Calculated properties

Al2LuSi2 in P-3m1, no. 164, ε_biax = +1.6% in the (0001) plane, all other strains zero by DFT-HSE06 -> lowest optical-branch frequency at the BZ center (negative for an imaginary mode) 144.0 1/cm
CrRbSe2 in I-4m2, no. 119 by DFT-HSE06 -> total magnetic moment per atom 0.8 μB per atom
BSi2As in I-42d, no. 122, ε_biax = +1.5% in the (001) plane by evGW0@r²SCAN -> theoretical electronic band gap 0.6 eV
CuLi4NBrCl in Imm2, no. 44, ε_biax = -1% in the (010) plane by DFT-PBEsol (remark: doubtful) -> static dielectric constant κ 10
Al8HfSc3 in P3m1, no. 156 by DFT-r2SCAN -> average volume per atom 18 Å³/atom
ordered Sr0.5Ca1.5Ga in P4mm, no. 99 by DFT-HSE06 -> theoretical electronic band gap 0.0 eV
InRh3Mg2 in Cmmm, no. 65 by HSE12s -> ΘD (elastic) 405.3 K
Zn2SnO4 (zinc orthostannate) in Cmmm, no. 65 by PBE0 -> theoretical min. direct gap 3.281 eV
Ga2GeS in I-42d, no. 122, under 4 GPa by DFT-r2SCAN (remark: without LO-TO splitting) -> ω_max(Γ) 315 1/cm
B2NP in P-4m2, no. 115, ε_biax = +2.4% in the (110) plane by PET-OMat-S (machine-learned potential) -> average volume per atom 9 Å³/atom
AlZnZr2 in I4/mmm, no. 139 by PET-MAD-S 1.6 (machine-learned potential) (remark: without LO-TO splitting) -> ω_max(Γ) 326 1/cm
MnCaS2O8 in C2/m, no. 12, lattice fixed to that of CaCoS2O8 by DFT-PBEsol -> largest atomic spin magnetic moment 4.250 μ_B
Al4NP3 in Amm2 by HSE03 -> theoretical electronic band gap 0.3 eV
Cu3Nb in I4/mmm, no. 139 by PET-OMAD-S (machine-learned potential) -> incompressibility 165 GPa
La2B in R-3m, no. 166 by DFT-PBEsol -> formation energy from the elements 0.2 eV atom⁻¹
V2YLaO8 in I-4m2, no. 119 by revTPSS -> me* 1.18 m_e
In3Ni2CuMg3 in P-62m, no. 189 by DFT-r2SCAN -> average volume per atom 17 Å³/atom
BAs in R-3m by DFT-r2SCAN -> lowest optical-branch frequency at the BZ center (negative for an imaginary mode) 130.1 1/cm, mean κ_lat (T = 300 K) 209.6 W/m·K, κL perpendicular to c at room temperature 235.7 W/m·K, lattice thermal conductivity κL along c at room temperature 157.4 W/m·K, orientation-averaged phonon thermal conductivity at room temperature for isotopically pure material 216.0 W/m·K; vs measured: BAs (F-43m): thermal conductivity 1200 W/(m K) (300 K); BAs (zincblende, F-43m): thermal conductivity 1300 W/(m K) (single crystal, 298 K, nearly defect-free), thermal conductivity 1180 W/(m K) (single crystal, 298 K, isotopically pure 11B, highest of many spots, time-domain thermoreflectance)
GaAl2B2P5 in Cm, no. 8, uniaxial strain ε = +1.5% along [010] by DFT (LDA) -> average volume per atom 16 Å³/atom
AlB2-type scandium diboride by HISS -> theoretical electronic band gap 0.0 eV; vs measured: band gap 0 eV (a metal, no gap)
PbIrNb in F-43m, no. 216 by optB88-vdW -> average volume per atom 21 Å³/atom
AgC2N3 (silver dicyanamide) in Pnma, no. 62, ε_biax = +2% in the (001) plane by DFT-r2SCAN -> lowest optical-branch frequency at the BZ center (negative for an imaginary mode) -33.48 1/cm, direction-averaged optical dielectric constant 3.383, long-wavelength index of refraction (isotropic average) 1.839
LaCuGa2 in R-3m by PET-OMAD-S (machine-learned potential) -> incompressibility 73 GPa
ScSi2TaO8 in I-4 by DFT-HSE06 -> theoretical min. direct gap 5.307 eV